Calculated properties

When Ti2Rh3Cu (space group P-3m1) is calculated with r2SCAN, the density of states within about 0.4 eV of the Fermi level is 0.383 states/eV per atom. We ran SOGGA on CuFeSb (space group R-3m) and found that its density of states within about 0.4 eV of the Fermi level is 0.767 states/eV per atom, its spin polarisation near the Fermi level is -40.15 % and its largest spin moment on one atom is 1.783 μB. In experiments on CuFeSb (P4/nmm), the ordered moment is 1.5 μB (for Fe, neutron powder diffraction). We ran r²SCAN+SOC on Zr6B2CS3 (space group P-1) and found that its density of states within about 0.4 eV of the Fermi level is 0.312 states/eV per atom. We ran HSE12s on HfTa5C6 (space group P-3m1) and found that its density of states within about 0.4 eV of the Fermi level is 0.250 states/eV per atom. When Zr substituting for Ti in TiPo (space group P63/mmc) (1 in 18) is calculated with LDA, the density of states within about 0.4 eV of the Fermi level is 0.918 states/eV per atom. When Pt5AlSn (space group P4/mmm) is calculated with r2SCAN, the density of states within about 0.4 eV of the Fermi level is 0.468 states/eV per atom. We ran r2SCAN on a neutral scandium vacancy defect (Vac_Sc) (site 3 of 3) in Sc8C5 (space group C2/m) (26-atom cell) and found that its density of states within about 0.4 eV of the Fermi level is 0.360 states/eV per atom. When a neutral Cu-on-Sn antisite in CuInSn (space group P4/nmm) (24-atom cell) is calculated with r2SCAN, the density of states within about 0.4 eV of the Fermi level is 0.362 states/eV per atom. We ran HSEsol on ZrV3Mo2N6 (space group P3m1) and found that its density of states within about 0.4 eV of the Fermi level is 0.351 states/eV per atom. We ran HSE06 on a zirconium substitutional on niobium (Zr_Nb) in TaNbN (space group P-3m1) (1 in 8) and found that its density of states within about 0.4 eV of the Fermi level is 0.334 states/eV per atom. We ran HSE06 on a (100)-oriented surface of PtIn5 (space group P21/m) (4.2 Å film) and found that its density of states within about 0.4 eV of the Fermi level is 0.522 states/eV per atom. We ran r2SCAN on neutral nitrogen in an interstitial position (N_i) in Ti3VTe8 (space group R-3m) (24-atom cell) and found that its density of states within about 0.4 eV of the Fermi level is 0.431 states/eV per atom, its spin polarisation near the Fermi level is 30.65 %, its net spin moment of the cell is 2.569 μB and its largest spin moment on one atom is 1.812 μB. When a tin substitutional on arsenic (Sn_As) in VPd5As (space group P4/mmm) (1 in 4) is calculated with HSE06, the density of states within about 0.4 eV of the Fermi level is 0.223 states/eV per atom, the spin polarisation near the Fermi level is 31.45 %, the net spin moment of the cell is 8.056 μB and the largest spin moment on one atom is 1.996 μB. When a zinc substitutional on indium (Zn_In) in Ag3In (space group C2/m) (1 in 8) is calculated with HSE06, the density of states within about 0.4 eV of the Fermi level is 0.270 states/eV per atom. When a cadmium substitutional on tin (Cd_Sn) in TiCoSn (space group Pnma) (1 in 8) is calculated with r2SCAN (remark: doubtful: the average over energy may be far from the value at the Fermi level itself, and can even change the other way), the density of states within about 0.4 eV of the Fermi level is 0.548 states/eV per atom. When a palladium substitutional on copper (Pd_Cu) (site 2 of 2) in Cu3Al (space group I4/mmm) (16.7% Pd) is calculated with HSE06, the density of states within about 0.4 eV of the Fermi level is 0.254 states/eV per atom. When TaNi2Ge3 (space group P4/mmm) is calculated with LDA, the density of states within about 0.4 eV of the Fermi level is 0.623 states/eV per atom. When a neutral lanthanum antisite on the calcium site (La_Ca) in CaMg5La2 (space group C2/m) (32-atom cell) is calculated with HSE06, the density of states within about 0.4 eV of the Fermi level is 0.662 states/eV per atom. When a neutral Ir vacancy (site 3 of 3) in Ta3Ir5 (space group Cmmm) (32-atom cell) is calculated with PBEsol, the density of states within about 0.4 eV of the Fermi level is 0.692 states/eV per atom. When BaIr2O6 (space group P-31m) is calculated with PBEsol, the density of states within about 0.4 eV of the Fermi level is 0.607 states/eV per atom. When a selenium substitutional on oxygen (Se_O) (site 3 of 4) in Fe2Bi5O12 (space group P-1) (1 in 24) is calculated with PBEsol (remark: not the ground state; doubtful: it relaxed to a cell whose proportions differ from the given one's by over 8%), the density of states within about 0.4 eV of the Fermi level is 0.288 states/eV per atom, the spin polarisation near the Fermi level is -29.04 %, the net spin moment of the cell is 9.749 μB and the largest spin moment on one atom is 1.853 μB. We ran HSE06 on a neutral platinum vacancy defect (Vac_Pt) in Y4PtSe2S (space group P2/m) (32-atom cell) and found that its density of states within about 0.4 eV of the Fermi level is 0.450 states/eV per atom. When Nb13PtB14 (space group C2) is calculated with PBEsol, the density of states within about 0.4 eV of the Fermi level is 0.315 states/eV per atom. When NbMo4Pt2Cu (space group P-4m2) is calculated with HSE06, the density of states within about 0.4 eV of the Fermi level is 0.556 states/eV per atom.